Computed values

SbAl2PAs2 (Cm, No. 8) / r²SCAN / calculated band gap Eg 0.16 eV
fluorite-type SrCl2 (Fm-3m, No. 225) / GGA-PBE / lowest optical-branch frequency at the BZ center (negative for an imaginary mode) 125.8 1/cm / relative permittivity εr (electronic contribution, averaged over directions) 2.881 / directionally averaged long-wavelength refractive index 1.697 / optical birefringence (extraordinary minus ordinary) 0.000; vs expt.: electronic permittivity = 2.72 (fluorite), refractive index = 1.65 (at 589 nm)
PtMoSe3Te (P3m1, No. 156) / PBE+SOC / density of electronic states g(E) within roughly 0.4 eV on either side of the Fermi level 0.346 states/eV per atom
In5Ga3Te8 (C2, No. 5), +0.8% biaxial strain in the (100) plane / GGA-PBEsol (remark: doubtful: the k-points may have missed a band edge, or a crossing of bands) / calculated band gap Eg 0.17 eV
MnFeCo3Ni3 (Pmm2) / PET-OMat-S (machine-learned potential) / mean atomic volume 11.1 Å^3/atom
TaNbTe4 (P-6m2, No. 187), -2% biaxial strain in the (0001) plane / rev-vdW-DF2 / calculated band gap Eg 0.00 eV
Lu2Mn5Ga9 (I4/mmm, No. 139) / GGA-PBE / mean atomic volume 15.9 Å^3/atom
Sc2Ge2Te5 (P-3m1, No. 164) / DFT-LDA / calculated band gap Eg 0.69 eV
WC (Fm-3m, No. 225), -1.5% biaxial strain in the (110) plane / GGA-PBE / density of electronic states g(E) within roughly 0.2 eV on either side of the Fermi level 0.514 states/eV per atom / energy difference ΔE with respect to the unstrained lattice 9.483 meV atom⁻¹ / ⟨σ∥⟩ (tension positive) -9.958 GPa
Cu2GaAlTe4 (I-4, No. 82) / PBE0 / calculated band gap Eg 2.18 eV; vs expt.: Cu2GaAlTe4 (alloy, I-42d): band gap = 1.45 eV (nanostructure)
Pb2HfRuO6 (P4/mmm, No. 123), at 5 GPa / LAK / net magnetization 0.20 μ_B/atom
Ga7P3Sb4 (Imm2, No. 44) / PET-OMat-S (machine-learned potential) / ΔHf -0.20 eV per atom
LaAg2AlO4 (C2/m, No. 12), at 10 GPa / GGA-PBEsol / a-axis lattice constant 12.01 Å / cell parameter along the b axis 3.125 Å / c-axis lattice parameter 5.800 Å / ρ 6.827 g cm⁻³ / avg. NN distance rNN 1.978 Å / ⟨dNN⟩ (Ag site, 2-fold coordination) 2.000 Å
Al4PAs3 (Pmm2, No. 25) / DFT-LDA / ΔHf -0.53 eV per atom
Pb4SnTe5 (I4/mmm, No. 139) / GGA-PBE / C13 4.57 GPa / C33 107.1 GPa / C44 15.20 GPa / Hill-averaged Poisson ratio 0.231 / isotropic aggregate VP 3.110 km/s / isotropic aggregate VS 1.840 km/s
Sr2FeO2I2, two-dimensional crystal / GGA-PBEsol / density of electronic states g(E) within roughly 0.2 eV on either side of the Fermi level 0.286 states/eV per atom / spin polarization around the Fermi energy -74.92 % / maximum spin magnetic moment on a single atom 3.069 μB
In2Ga4ScAlSe12 (P1, No. 1) / RPBE / average electron effective mass 0.18 m0
GaAlNP (R3m) / GGA-PBE / lowest optical-branch frequency at the BZ center (negative for an imaginary mode) 116.3 1/cm
ScAlN2 (I4_1/amd, No. 141), at 9 GPa / GGA-PBE / a-axis lattice constant 4.333 Å / c-axis lattice parameter 8.323 Å / ρ 4.249 g cm⁻³ / avg. NN distance rNN 2.026 Å
B2 MgAg / PW91 / mean atomic volume 18.4 Å^3/atom; vs expt.: volume = 18.00 Å³/atom (diffraction)
hexagonal close-packed Zn, at 5 GPa / GGA-PBEsol (remark: doubtful) / mean Fermi velocity ⟨vF⟩ 14.52 10⁵ m/s
CdZn3S3Se (Cm), +0.8% biaxial strain in the (001) plane / GGA-PBE / mean atomic volume 22.6 Å^3/atom
berlinite AlPO4 (P3_121, No. 152) / HSE06@PBE / calculated band gap Eg 7.43 eV; vs expt.: AlPO4 (phase not stated): optical gap = 8.1 eV
InGaSb2 (F-43m, No. 216) / PET-OMAD-S+D3(BJ) (machine-learned potential) / isotropic aggregate VP 3.708 km/s / isotropic aggregate VS 1.990 km/s / θD^el 212.0 K
WMoS3Se, sheet / HSE03 / calculated band gap Eg 1.97 eV
Sb2TiAlO6 (I4/m, No. 87), at 12 GPa / DFT-LDA / mean atomic volume 10.2 Å^3/atom
BiSbO4 (Cmmm, No. 65), +2.4% uniaxial strain along [001], other dimensions held / DFT-LDA / calculated band gap Eg 0.60 eV
HfGe2TiO8 (C2/m, No. 12), +1% biaxial strain in the (010) plane / PET-OMat-S (machine-learned potential) / mean atomic volume 10.9 Å^3/atom
Cd3Se2Te (P3m1, No. 156), P3m1 order with 33% unlike pairs / GGA-PBEsol / mean atomic volume 30.2 Å^3/atom
AlB5N6 (P-62m) / PBE+D3(BJ) / calculated band gap Eg 3.31 eV
InGaAl2O6 (R3, No. 146), R3 order with 62% unlike pairs / GGA-PBEsol / energy relative to the R3 ordering with 25% unlike pairs 7.362 meV atom⁻¹
Ta3W2Pt5 (P4/mmm) / revTPSS (remark: doubtful: it includes the strain energy of another functional's geometry) / ΔHf -0.44 eV per atom